Calculated properties

Within HSE06+D3(BJ), BiSeI [P21/m] is found to have a computed bandgap of 1.82 eV. In the lab, BiSeI (Pnma) shows a band gap of 1.29 eV (powder, diffuse reflectance).